trigonal Sn₃Ge₂Si in P3m1 by HSE06 hybrid DFT (remark: doubtful: it includes the strain energy of another functional's geometry) => formation energy 0.1 eV/atom
monoclinic Rb₂Zn₂OSe₂ in C2/m, +2% uniaxial deformation along [100], cell otherwise fixed by DFT (PBEsol) => energy relative to the unstrained cell 2.568 meV/atom, uniaxial stress, positive in tension 1.724 GPa
tetragonal Be₄ZnSe₅ in I4̄m2 by DFT (PBEsol) => formation energy -0.8 eV/atom
orthorhombic Sr₂CdO₃ in Imm2, under biaxial strain of +2.4% in the (001) plane, other dimensions fixed by WC => theoretical band gap 1.4 eV
orthorhombic Tl₂H₂I₃Br in Fmm2 by HSE06 hybrid DFT => lattice constant a 8.580 Å, lattice constant b 11.30 Å, lattice constant c 11.31 Å, density 5.279 g/cm³, mean distance to the nearest neighbour 2.253 Å, shortest distance from H to its first shell of neighbours 1.522 Å
orthorhombic Sn₂Cd₃SSe₄ in Imm2, cell parameters taken from Zn₂Cd₃SSe₄ by PET-OMat-S (machine-learned potential) => lowest optical phonon at the zone centre (negative if imaginary) 18.10 cm⁻¹
trigonal VInSbF₆ in P3 by SCAN+rVV10 => electron effective mass 0.79 m_e
trigonal Nb₃VP₄ in P3m1 by WC => density of states within about 0.2 eV of the Fermi level 0.625 states/eV per atom
tetragonal Zn₄RhNi in I4/mmm by r2SCAN meta-GGA => density of states within about 0.2 eV of the Fermi level 0.353 states/eV per atom, Drude plasma energy (mean over directions) 6.100 eV, Drude plasma energy (in the basal plane) 6.675 eV, Drude plasma energy (along c) 4.744 eV, resistivity times mean free path, ρλ (mean over directions) 10.93 10⁻¹⁶ Ω m², resistivity times mean free path, ρλ (in the basal plane) 9.257 10⁻¹⁶ Ω m²
LuWN3 in P21/m by HSE06 hybrid DFT (remark: doubtful: it includes the strain energy of another functional's geometry) => formation energy -1.0 eV/atom
hcp Al by MS2 => volume 16 Å³/atom [lab value: Al (Fm-3m): volume 16.60 Å³/atom (diffraction)]
cubic NbIrPb in F4̄3m by GW (G₀W₀@HSE06) => theoretical smallest direct gap 1.897 eV
hexagonal AsTeBr in P6₃mc by rev-vdW-DF2 => density 5.403 g/cm³, mean distance to the nearest neighbour 2.836 Å, lattice constant a 3.963 Å, mean distance from the Te site to its 3 nearest neighbours 2.796 Å
Cu2CdSiSe4 in Pmn21, +2.25% shear strain between [100] and [001] by r2SCAN meta-GGA => lowest optical phonon at the zone centre (negative if imaginary) 40.80 cm⁻¹
orthorhombic Sb₂Se₃, -1% equibiaxial strain in (010) by GW (G₀W₀@HSE06) => theoretical smallest direct gap 1.446 eV [lab value: unstrained Sb2Se3 (orthorhombic, Pnma): smallest direct gap 1.17 eV (298 K)]
orthorhombic ZrTiTa₂Mo₆ in Amm2, -1.5% equibiaxial strain in (001) by r²SCAN+SOC => density of states within about 0.2 eV of the Fermi level 0.810 states/eV per atom